Calculated properties

Within DD-r2SCANH, RbAlP in C2/m (-0.8% uniaxial strain along [010]) is found to have a calculated smallest direct gap of 1.968 eV.

Within HSE06 hybrid DFT, ordered In$_{0.5}$Ga$_{0.5}$P$_{0.5}$Sb$_{0.5}$ in P$\bar{4}$m2, tetragonal is found to have a calculated smallest direct gap of 0.437 eV.

Ga$_2$Al$_4$AsSb$_5$ in P3m1, trigonal was studied in WC, where its calculated smallest direct gap equals 0.175 eV.

As$_2$SSe$_2$ in R$\bar{3}$m, rhombohedral (under 8 GPa pressure) was studied in MN12-L, where its calculated smallest direct gap equals 0.316 eV.

Within HSE06 hybrid DFT, Cd$_3$Pb$_3$S$_2$Se$_4$ in P3m1, trigonal is found to have a calculated smallest direct gap of 2.106 eV and a hole conductivity effective mass (directional harmonic mean) of 1.027 m_0.

Within GW (G0W0 from HSE06), C$_2$H$_4$N$_4$ in P2$_1$/c, monoclinic (under 1 GPa pressure) is found to have a calculated smallest direct gap of 8.039 eV.

MgZn3Po4 in P-43m was studied in HSE06 hybrid DFT, where its calculated smallest direct gap equals 0.707 eV.

Cd3ZnSe3Te in Pmm2 was studied in mTASK, where its calculated smallest direct gap equals 2.026 eV.

Within r2SCAN+D3(BJ), AsTe$_2$ in C2/m, monoclinic (-3% [100] uniaxial strain, lateral dimensions fixed) (remark: doubtful: the gap is so narrow that the bands may be crossed or inverted) is found to have a calculated smallest direct gap of 0.042 eV.

Within TASK, CsPo in Pbam, orthorhombic (biaxially strained by +2% in the (001) plane) is found to have a calculated smallest direct gap of 1.549 eV.

Within r2SCAN+rVV10, PdS6Br2 in P-1 (+0.5% uniaxial strain along [001]) is found to have a calculated smallest direct gap of 1.201 eV.

Within TASK, C5H10N10S2 in P-1 is found to have a calculated smallest direct gap of 1.549 eV.

Within HSE06+D3(BJ), LiCdCl$_3$ in Cmc2$_1$, orthorhombic (with the lattice vectors of LiZnCl$_3$) is found to have a calculated smallest direct gap of 4.770 eV.

SrPbO$_3$ in I4/mcm, tetragonal was studied in optB86b-vdW, where its calculated smallest direct gap equals 0.224 eV. When SrPbO3 (Pnma) is measured, the band gap is 1.76 eV (optical).

Within PBE0, ScInGaAlAs$_4$ in Pm, monoclinic (under 0.5 GPa pressure) is found to have a calculated smallest direct gap of 2.067 eV.

Within LMBJ, PbPtO3 in Cmcm is found to have a calculated smallest direct gap of 1.302 eV.